* MgCdZnSe$_3$ [Cm, No. 8], mercury dopant on a zinc site (HgZn), 1-in-6 replacement: r²SCAN cell length a 13.93 Å, unit-cell parameter b 4.195 Å, unit-cell parameter c 5.949 Å, average distance from the dopant site to its 4 nearest neighbors 2.665 Å, relative variation of the volume per atom 1.443 %
* Bi3Te2S [P-3m1], Se substituting for Te (6-fold site), 25% Se: r2SCAN+D3(BJ) cell length a 4.282 Å, average distance from the dopant site to its 6 nearest neighbors 3.091 Å, relative variation of the volume per atom -2.342 %
* Cs$_2$InBr$_3$Cl$_2$ [Cm, No. 8]: HSE formation energy -1.6 eV per atom
* CaAgCuSi$_2$ (100) [I$\bar{4}$m2, No. 119], 4.1-Å-thick slab: r2SCAN+rVV10+SOC E$_{surf}$ 1.3 J/m2
* Pb$_5$CdSe$_6$ (010) [C2/m, No. 12], 6.4-Å-thick slab: BLYP (remark: doubtful: it includes the strain energy of another functional's geometry) E$_{surf}$ 0.3 J/m2
* SrMgO$_2$ [P3$_1$21, No. 152]: r²SCAN calculated bandgap 3.9 eV
* Sn$_2$Ge$_7$C$_3$ [Cm, No. 8], silicon dopant on a carbon site (SiC) (site 2 of 3), 1-in-9 replacement: HSE03 D(E) averaged from about 0.4 eV below to about 0.4 eV above E$_F$ 0.047 states/eV per atom
* Sc$_5$ZrIn$_4$ (110) [P4/mmm, No. 123], 4.6-Å-thick slab: HSE12s (remark: doubtful: it includes the strain energy of another functional's geometry) E$_{surf}$ 1.1 J/m2
* ordered In$_{0.6}$Al$_{0.4}$P$_{0.6}$Sb$_{0.4}$ [Cm, No. 8]: HSE calculated bandgap 1.2 eV
* FeGe11N12O6 [P1]: r2SCAN+rVV10 calculated largest gap near E$_F$ 1.239 eV, calculated occupied-unoccupied gap 0.305 eV
* 4H-tin(IV) sulfide, iodine dopant on a sulfur site (IS) (site 2 of 2), 1-in-16 replacement: HSE06+D3(BJ) calculated largest gap near E$_F$ 1.710 eV, calculated occupied-unoccupied gap 0.000 eV; vs experiment: undoped SnS2 (4-layer polytype, P63mc): band gap = 2.22 eV (optical absorption)
* Sr2Bi2O5 [P21/c], neutral O vacancy (site 2 of 3), 36-atom cell, from the pure elements: r2SCAN+D3(BJ) (remark: doubtful: it includes the strain energy of another functional's geometry) energy of formation 3.7 eV
* TaAu$_2$Cu (110) [P4/mmm, No. 123], 4.1-Å-thick slab: GGA-PBEsol work function Φ 4.6 eV
* In2TeSe [R-3m]: r²SCAN cell length a 4.292 Å, unit-cell parameter c 20.83 Å
* Ni [R-3m], (0001) surface, 12.0 Å film: HISS (remark: doubtful: the cells may be in different spin or electronic states, so their differences needn't come from the stated change) magnetic moment per atom 0.8 Bohr magnetons per atom
* Ti$_6$NO$_2$ [P$\bar{3}$1m, No. 162], neutral missing oxygen atom (VO), 27-atom supercell, referenced to the pure elements: GGA-PBEsol energy of formation 5.7 eV
* Au$_2$Ag$_{12}$In$_5$, (100) slab, film thickness ~13 Å, plane indexed on the ordered lattice, Sn replacing the outermost In atoms: r²SCAN D(E) averaged from about 0.2 eV below to about 0.2 eV above E$_F$ 0.325 states/eV per atom
* Mn$_3$Co$_2$Ge$_3$ [P6$_3$/mcm, No. 193]: PBEsol+DMFT largest screened d-shell local moment in the paramagnetic phase 2.681 Bohr magnetons, maximum instantaneous local moment of a d shell 3.069 Bohr magnetons
* ordered LiMg$_{0.25}$Zn$_{0.25}$Cd$_{0.5}$As [I$\bar{4}$2m, No. 121]: BEEF-vdW directional harmonic mean hole mass ⟨1/m$_h$*⟩⁻¹ 0.117 m_e, Γ-point frequency of the computational cell's topmost phonon branch 385.5 1/cm
* PtNiAgAl$_3$ [P3m1, No. 156]: r²SCAN (remark: doubtful) D(E) averaged from about 0.2 eV below to about 0.2 eV above E$_F$ 0.350 states/eV per atom
* Mn$_2$AuC (11$\bar{2}$0) [R$\bar{3}$m, No. 166], 7.2-Å-thick slab: GGA-PBEsol nearest-neighbor distance averaged over all atoms 2.101 Å, slab thickness between the outermost nuclei 5.670 Å, minimum atomic pair distance r$_{min}$ 1.882 Å
* ordered Mg$_{0.2}$Cd$_{0.8}$Te (11$\bar{2}$0) [R3m, No. 160], 4.6-Å-thick slab: HSE calculated bandgap 2.9 eV
* BeZnTe2 [Pna21], (010) surface, 16.5 Å film: GGA-PBEsol electron affinity 3.3 eV
* ordered Mg$_{0.25}$Zn$_{0.75}$S$_{0.75}$Se$_{0.25}$ (11$\bar{2}$0) [P3m1, No. 156], 9.7-Å-thick slab: r²SCAN IP 6.1 eV